DFT results

[r²SCAN+rVV10] RbCoCl3 (space group P4/mmm): maximum local magnetic moment = 2.50 Bohr magnetons, μ_0M_s = 0.00 T, magnetic energy difference ΔE = E_other − EFM (lowest-energy other order) = -174 meV per magnetic atom [observed: RbCoCl3 (P63/mmc): ordered moment = 3.19 μB (for Co, 1.5 K, neutron powder diffraction)]
[r²SCAN+rVV10] CsSc(SeO3)2 (space group P6_3mc): density = 4.01 g/cm³, decomposition energy (negative if stable) = 107 meV/atom, cohesive energy = 4.58 eV atom⁻¹